[SCAN+rVV10] C6H10O3 (P32), at p = 2 GPa: volume = 7.3 Å³/atom; vs observed: C6H10O3 (P32) at ambient pressure: volume = 8.81 Å³/atom (180 K, diffraction)
[r²SCAN] SnMn3 (Pm-3n) (remark: not the ground state): volume = 16.9 Å³/atom; vs observed: SnMn3 (P63/mmc): volume = 15.77 Å³/atom (diffraction)
[LDA] GaAuNb (P-6m2): volume = 16.1 Å³/atom
[DD-r2SCANH] ordered K0.5Rb1.5NaIrBr6 (Cm): computed band gap = 4.60 eV
[r²SCAN] ordered In0.875Ga0.125Sb0.625As0.375 (P3m1): volume = 32.0 Å³/atom
[r²SCAN] AlAgSe2 (P-4m2), (001) in-plane biaxial strain of -3%: median energy of the optical transitions = 5.973 eV, energy relative to the unstrained cell = 9.969 meV/atom, mean in-plane stress, positive in tension = -2.216 GPa
[PBEsol] Cu5Au2Ni (Pmmm): density of states within about 0.2 eV of the Fermi level = 0.369 states/eV per atom
[r²SCAN] Mg4ZnGa (P4/mmm), +1.5% uniaxial strain along [100]: density of states within about 0.2 eV of the Fermi level = 0.334 states/eV per atom, energy relative to the unstrained cell = 0.875 meV/atom, uniaxial stress, positive in tension = 0.869 GPa
[BEEF-vdW] AlVTi5C3 (R3m) (remark: doubtful: it includes the strain energy of another functional's geometry): formation energy = -0.59 eV/atom
[r²SCAN] orthorhombic antiperovskite Sr3SiO: volume = 25.8 Å³/atom; vs observed: volume = 25.54 Å³/atom (diffraction)
[mBJ] Anh-B (Mg14Si5O24), (001) in-plane biaxial strain of +2%: computed band gap = 6.79 eV
[MS0] Pt4V3Ta (Pmm2): volume = 14.7 Å³/atom
[PBEsol+DMFT] Ni4CoSr (P-6m2): largest lasting moment of a d shell in the paramagnet = 1.479 μB, largest instantaneous moment of a d shell = 1.766 μB, mass enhancement of the quasiparticles = 3.360
[PBEsol] ScMoN2 (Pmm2): formation energy = -1.14 eV/atom
[PBEsol] La2Sc2HfZrPt4 (C222), +4.5% shear strain between [100] and [001]: density of states within about 0.2 eV of the Fermi level = 0.833 states/eV per atom, energy relative to the unstrained cell = 7.059 meV/atom, shear stress = 2.208 GPa
[HSE06] Pd3CaGe (Imma) (remark: doubtful: it relaxed to a cell whose proportions differ from the given one's by over 8%): volume = 19.4 Å³/atom